Computed values

(10-11)-oriented ordered PdIn0.75Al0.25 surface (space group R3, rhombohedral), slab: large
functional: r2SCAN
carbon adsorption energy calculated with the r²SCAN functional: 3.94 eV
r²SCAN adsorption energy of CH3: 0.99 eV
ΔE(C*) − ΔE(CH3*) computed with r2SCAN: 2.95 eV

(310)-oriented Na2MoO4 surface (space group Fd-3m, cubic)
functional: r2SCAN
γ_surf: 0.58 J m-2

Mg2MnGeO6 (space group R3, rhombohedral)
functional: r2SCAN+U
formation enthalpy: -2.41 eV per atom

V3(PO4)2 (space group Pmna, orthorhombic)
functional: r2SCAN+U
shear modulus μ: 90 GPa
elastic modulus: 226 GPa

YSc2Ge6SbTe12 (space group P-1, triclinic)
functional: r2SCAN
shear modulus μ: 23 GPa
elastic modulus: 55 GPa

pyrochlore Lu2Ge2O7 (space group Fd-3m), ion: Cu, by: interstitial, directions: 1
functional: r2SCAN (on a learned potential's structures, which DFT didn't relax again where its forces were small, with any size correction from that potential's own relaxations)
copper interstitial migration energy along the most favorable pathway: 1.89 eV

BaNiO3 (space group R-3m, rhombohedral)
functional: r2SCAN+U
largest site-resolved magnetic moment: 1.41 μ_B
volume magnetization μ_0M: 0.00 T
absolute DOS spin polarization at E_F: 100 %
E(lowest non-FM order) − E(FM): 6.3 meV per magnetic atom

Ru3Al2 (space group I4/mmm, tetragonal)
functional: r2SCAN
remark: the magnetic order is undecided
largest site-resolved magnetic moment: 0.28 μ_B
volume magnetization μ_0M: 0.00 T
absolute DOS spin polarization at E_F: 0.00 %
E(lowest non-FM order) − E(FM): -2 meV per magnetic atom

(100)-oriented Ni24Ir5 surface (space group I-43m, cubic)
functional: r2SCAN
fluorine adsorption energy calculated with the r²SCAN functional: -0.98 eV

WIr2 (space group Pnma, orthorhombic)
functional: r2SCAN
density ρ: 21.52 g/cm^3
E_hull (compound itself excluded from the hull): -22 meV/atom
atomization energy per atom: 7.76 eV per atom
electronic density of states at the Fermi level N(E_F): 0.24 per eV per atom

(100)-oriented Ba2BiScO6 surface (space group Fm-3m, cubic)
functional: r2SCAN
γ_surf: 1.11 J m-2

Zr2TiNi2 (space group Pnnm)
functional: r2SCAN
shear modulus μ: 41 GPa
elastic modulus: 112 GPa

Bi2Cd3I12 (space group P-31m, trigonal), Sn_Bi
functional: the study of a defect (r2SCAN+rVV10, along one configuration coordinate)
full width at half maximum of the defect emission at 300 K: 0.36 eV
defect Huang-Rhys factor S: 33.5

Ga15Si2N15 (space group R3m, rhombohedral)
functional: r2SCAN
density ρ: 5.76 g/cm^3
E_hull (compound itself excluded from the hull): 160 meV/atom
atomization energy per atom: 4.40 eV per atom

(10-1)-oriented TaOI3 surface (space group P2_1/m, monoclinic)
functional: r2SCAN+rVV10
γ_surf: 0.11 J m-2

SrCaHf2O6 (space group Pmn21), (100) surface
functional: r2SCAN+rVV10
γ_surf: 1.52 J m-2

Mg2SnP2 (space group P-3m1, trigonal)
functional: r2SCAN+rVV10
density ρ: 3.51 g/cm^3
atomization energy per atom: 3.28 eV per atom

Ga5V5O20·H2O (space group P1, triclinic)
functional: r2SCAN
density ρ: 2.79 g/cm^3
E_hull (compound itself excluded from the hull): 44 meV/atom
atomization energy per atom: 5.26 eV per atom

pyrochlore Nd2Zr2O7
functional: HSE06
remark: 4f levels left out
calculated E_g: 5.12 eV

Lu2Mg2NiCuBi4 (space group R3m, rhombohedral)
functional: HSE06+D3
magnetization M: 0.00 μB per atom

Mg9Zn2As4Te5 (space group R-3m, rhombohedral)
functional: G0W0@r2SCAN (with r2SCAN's spin-orbit coupling added)
calculated spin-orbit-corrected G0W0 minimum direct gap: 2.08 eV
calculated E_g,dir − E_g (G0W0+SOC): 0.48 eV

La2Pt6Si (space group P4mm), (112) surface
functional: LDA
γ_surf: 1.43 J m-2

HfTa2N4 (space group Cmcm)
functional: r2SCAN
formation enthalpy: -1.44 eV per atom

CuScS2 (space group P3m1)
functional: r2SCANh
calculated E_g: 1.77 eV
experiment: band gap 2.05 eV (powder, diffuse reflection spectroscopy)